Calculated properties

Q: What does EAM (force field) give for the hexagonal close-packed nickel(11-20) surface (4.9 Å thin film)?
A: The specific surface energy is 2.04 J/m^2.
Experiment gives Ni (Fm-3m) a mean surface energy of 1.86 J/m².

Task: estimate the HSE06 result for rhombohedral In2Pd3S2 (R-3m).
Answer: DOS within ~0.4 eV of E_F 0.320 states/eV per atom

Task: estimate the vdW-DF2 result for a 2D slab of monoclinic Hf2PtSe3Te3 (Cm) (layer number N = 1) (remark: doubtful: the cells may differ in a second way, such as a distortion that only some of them made, so their differences needn't come from the stated change).
Answer: CBM depth below vacuum 4.65 eV

Task: estimate the r²SCAN+D4 result for the (010) surface of B3NPAs (Cm) (7.4 Å film).
Answer: ionization potential 5.69 eV

Q: What does vdW-DF2 give for the tetragonal Al5CuRu4(101) surface (P4/m) (11.0 Å thin film)?
A: The work function is 4.51 eV.

Task: estimate the r²SCAN+rVV10 result for triclinic Ge3Se2Sn3Te4 (P1).
Answer: lattice parameter along the a axis 4.229 Å, unit cell dimension b 7.348 Å and c-axis length 11.66 Å

Q: What does r2SCAN give for the (10-10) surface of Fe3Pt (P63/mmc) (11.2 Å film)?
A: The specific surface energy is 2.05 J/m^2.

Q: What does PBEsol give for the orthorhombic Cd5S3Se2(100) surface (Immm) (3.9 Å thin film)?
A: The calculated bandgap energy is 1.60 eV.

Task: estimate the PET-OMat-S (machine-learned potential) result for orthorhombic Al3In2P2Sb3 (Imm2).
Answer: formation energy from the elements -0.23 eV/atom

Q: What does r2SCAN give for a neutral Rh vacancy in CaYRh2 (P4/mmm) (32-atom cell)?
A: The DOS within ~0.4 eV of E_F is 0.404 states/eV per atom.

Q: What does r2SCAN give for a neutral vacancy on the Mo sublattice (V_Mo) (8-fold site) in monoclinic Mo4Si5Ti2 (C2/c) (44-atom supercell, referenced to the pure elements)?
A: The energy of formation is 0.82 eV.

Q: What does r²SCAN+SOC give for tetragonal Au8Ge (I4/mmm)?
A: The DOS within ~0.4 eV of E_F is 0.336 states/eV per atom.

Task: estimate the SevenNet-l3i5 (machine-learned potential) result for a neutral Al interstitial in Ba2MgZn3Al4 (P-4m2) (30-atom cell, from the pure elements).
Answer: energy of formation 0.44 eV

Q: What does HSE06 give for a neutral vacancy on the W sublattice (V_W) in rhombohedral C5Hf2Ta2W (R-3m) (40-atom supercell)?
A: The DOS within ~0.4 eV of E_F is 0.205 states/eV per atom.

Q: What does r2SCAN give for the monoclinic HfMo2Ta6(001) surface (C2/m) (9.4 Å thin film)?
A: The specific surface energy is 2.76 J/m^2.

Q: What does HSE06 give for monoclinic AlGa3Ni2Y2 (Cm)?
A: The formation energy from the elements is -0.73 eV/atom.

Q: What does PBEsol+DMFT give for tetragonal CoPdPtV (I-4m2)?
A: The highest long-lived on-site d-electron moment in the paramagnetic (PM) phase is 0.718 Bohr magnetons and the maximum equal-time d-shell moment is 1.982 Bohr magnetons.

Task: estimate the r²SCAN+D3(BJ) result for monoclinic GaInSSe (Cm).
Answer: orientationally averaged effective hole mass (harmonic average) 0.335 m₀

Task: estimate the HISS result for the orthorhombic CoIn2(100) surface (Fddd) (3.9 Å thin film) (remark: doubtful: it includes the strain energy of another functional's geometry).
Answer: specific surface energy 0.09 J/m^2

Q: What does vdW-DF-cx give for Sr4Ca4MgAg3 (P1) (remark: doubtful: it includes the strain energy of another functional's geometry)?
A: The formation energy from the elements is -0.16 eV/atom.

Q: What does LDA give for a neutral Mg self-interstitial (Mg_i) in rhombohedral CdMgS2 (R3m) (32-atom supercell, referenced to the pure elements) (remark: doubtful: it includes the strain energy of another functional's geometry)?
A: The energy of formation is 1.45 eV.

Task: estimate the PBEsol result for the α-sodium metavanadate(110) surface (C2/c) (13.8 Å thin film).
Answer: CBM depth below vacuum 4.11 eV

Q: What does rMS-RPBEl give for a 2D slab of HfNb2S8Ta?
A: The DOS within ~0.4 eV of E_F is 0.367 states/eV per atom.

Q: What does r2SCAN give for the rhombohedral AlCTi2(11-20) surface (R3m) (7.6 Å thin film)?
A: The specific surface energy is 2.52 J/m^2.

Task: estimate the evGW0@PBEsol result for Al7GaN4P4 (P1).
Answer: calculated bandgap energy 1.06 eV

Task: estimate the SG4 result for tetragonal Ga2MoTa2 (P4/mbm).
Answer: DOS within ~0.4 eV of E_F 0.368 states/eV per atom

Q: What does PBEsol give for neutral antisite Co on the Mn sublattice (Co_Mn) in cubic Co4InMn (F-43m) (24-atom supercell, referenced to the pure elements)?
A: The energy of formation is 0.53 eV.

Task: estimate the HSE06 result for orthorhombic MnReTa2 (Pmma).
Answer: formation energy from the elements -0.11 eV/atom

Q: What does PBEsol+DMFT give for trigonal As2FeZr6 (P31m)?
A: The highest long-lived on-site d-electron moment in the paramagnetic (PM) phase is 0.347 Bohr magnetons and the maximum equal-time d-shell moment is 1.793 Bohr magnetons.

Task: estimate the HISS result for Cs2SnBr4I2 (I4/mmm).
Answer: average electron effective mass 0.41 m₀

Q: What does r2SCAN give for cubic plutonium monoantimonide (PuSb) (Fm-3m)?
A: The net magnetization is 2.51 Bohr magnetons per atom.
Measurements on it find a saturation moment per atom of 0.34 μB (single crystal, 5 K, SQUID magnetization).

Q: What does PBEsol give for a neutral vacancy on the Ti sublattice (V_Ti) (next to 3 N) in rhombohedral Al2CN2Ti5 (R-3m) (40-atom supercell, referenced to the pure elements)?
A: The energy of formation is 3.61 eV.